Computed values

- Ba2AgCuTe2F2 in P-4m2, neutral F vacancy (site 2 of 2), 32-atom cell, from the pure elements: r2SCAN+rVV10 (remark: doubtful: it includes the strain energy of another functional's geometry) formation energy E_f 6.56 eV
- monoclinic Ba₂SrAg₃O₆ in C2/m, no. 12: HSEsol volume per atom 15.5 Å³ per atom
- monoclinic InAl₄As₂Sb₃(010) in Cm, no. 8, 4.3 Å film: HSE06 theoretical VBM–CBM gap 2.15 eV
- cubic magnesium dioxide: MN12-SX theoretical largest gap near E_F 6.819 eV, theoretical E_LUMO − E_HOMO 6.819 eV; vs observed: MgO2 (Pa-3): optical gap = 4.41 eV (nanostructure, UV-Vis absorption)
- monoclinic Mg₃Zn₅O₈ in Pm, no. 6, neutral oxygen vacancy (VO) (site 4 of 8), 32-atom cell: PBEsol theoretical largest gap near E_F 1.557 eV, theoretical E_LUMO − E_HOMO 1.557 eV
- Co4Se7S in R3: SevenNet-0 (machine-learned potential) aggregate shear-wave velocity V_S 2.477 km/s, θ_D from elastic constants 325.7 K
- orthorhombic GeSi₄O₁₀ in F222, no. 22: HSE06 cell length a 7.194 Å, unit-cell parameter c 12.54 Å
- Sc₂InS, slab cut parallel to the (112̄0) plane, about 9 Å thick (on the ordered crystal's own axes), with Te for the outermost S: HSEsol work function φ 3.34 eV
- hexagonal Ta₄SnC₂As(112̄0) in P6̄m2, no. 187, 6.5 Å film: HISS (remark: doubtful: it includes the strain energy of another functional's geometry) surface formation energy 2.38 J m-2
- tetragonal Ag₂ZnIn(100) in I4/mmm, no. 139, 8.3 Å film: GAM mean density of states in a window of roughly ±0.2 eV centred on E_F 0.356 states/eV per atom
- tetragonal WFe₂Ni in I4̄m2, no. 119: SOGGA mean density of states in a window of roughly ±0.2 eV centred on E_F 0.714 states/eV per atom, mean Fermi speed 3.344 10⁵ m/s, spin polarization near the Fermi level -21.52 %, highest spin magnetic moment among all atomic sites 1.997 μ_B
- rhombohedral NaAlSnPbO₆ in R3, no. 146: PBEsol volume per atom 11.8 Å³ per atom
- Sr2SnO4 in Cmce, (110) surface, 7.8 Å film: WC CBM depth below vacuum 2.51 eV
- InAl4AsSb4 in R3m, (11-20) surface, 6.5 Å film: HISS ionization potential (IP) 5.56 eV
- orthorhombic URuB₄(010) in Cmmm, no. 65, 14.0 Å film: PBEsol surface formation energy 3.19 J m-2
- ilmenite-type CuVO₃ in R3̄, no. 148: HSE06 m_h* (harmonic average over directions) 3.347 m_0
- hexagonal Cr₄InGeC₂ in P6̄m2, no. 187, neutral germanium vacancy (VGe), 32-atom cell, from the pure elements: MACE-MPA-0 (machine-learned potential) formation energy E_f 1.30 eV
- zinc blende gallium monophosphide, copper substituting for gallium (CuGa), 1 in 27: r2SCAN cell length a 5.442 Å, mean distance between the dopant and its 4 nearest neighbours 2.284 Å, change in average atomic volume -0.567 %
- orthorhombic Mg₂Cd₃STe₄(100) in Imm2, no. 44, 9.0 Å film: HSEsol theoretical VBM–CBM gap 2.67 eV
- tetragonal Co₁₁NiZn₄C₂ in I4mm, no. 107: optPBE-vdW (remark: doubtful: it includes the strain energy of another functional's geometry) ΔH_f 0.03 eV per atom
- L12 Fe₃Pt, copper substituting for iron (CuFe), 1 in 24: HISS (remark: doubtful: the cell isn't fully relaxed) mean density of states in a window of roughly ±0.4 eV centred on E_F 0.301 states/eV per atom, spin polarization near the Fermi level -38.72 %, net spin magnetization integrated over the cell 75.45 μ_B, highest spin magnetic moment among all atomic sites 3.437 μ_B
- tetragonal ScZr₂Zn₅(100) in I4/mmm, no. 139, 8.9 Å film: PBEsol surface formation energy 1.62 J m-2
- orthorhombic MgCdSSe(010) in Pmc2₁, no. 26, 14.4 Å film: r2SCAN+D4 surface formation energy 0.48 J m-2
- B20 NiSi in P213, Cu substituting for Si, 1 in 16: HSE06 mean density of states in a window of roughly ±0.4 eV centred on E_F 0.206 states/eV per atom